First-principles data

1. triclinic ordered Ge₂Si₂H₃Cl₅ (P1̄): rVV10 bulk modulus B0 10 GPa
2. cubic calcium hexaboride (Pm3̄m): PET-MAD-S 1.6 (machine-learned potential) bulk modulus B0 139 GPa; vs experimental value: bulk modulus = 170 GPa (powder, synchrotron XRD in a diamond anvil cell at room temperature)
3. SrPd2GaAl (I-4m2): r2SCAN bulk modulus B0 79 GPa
4. AlC₂Mo₃ MAX phase: r2SCAN bulk modulus B0 226 GPa
5. tetragonal AuCsO (I4/mmm): PBEsol bulk modulus B0 26 GPa
6. monoclinic Bi₃La₄Te (P2/c): PET-OMAD-S (machine-learned potential) (remark: doubtful: it relaxed to a cell whose proportions differ from the given one's by over 8%) bulk modulus B0 46 GPa
7. tetragonal AgAlIn₄Se₈ (P4̄2m): PBEsol bulk modulus B0 30 GPa
8. Ca2RuBiO6 (C2/m): PET-OMat-S (machine-learned potential) bulk modulus B0 129 GPa
9. trigonal ordered Zn₀.₅Hg₀.₅S₀.₂₅Te₀.₇₅ (P3m1): Stillinger-Weber (force field) bulk modulus B0 51 GPa
10. Nb3VCr2Co2 (Cmcm): PBEsol bulk modulus B0 225 GPa
11. orthorhombic Fe₂O₄Sr (Imma): r2SCAN bulk modulus B0 140 GPa
12. cubic tin dioxide (Fd3̄m): SevenNet-l3i5 (machine-learned potential) bulk modulus B0 82 GPa; vs experimental value: SnO2 (cassiterite, P42/mnm): bulk modulus = 200 GPa (isothermal)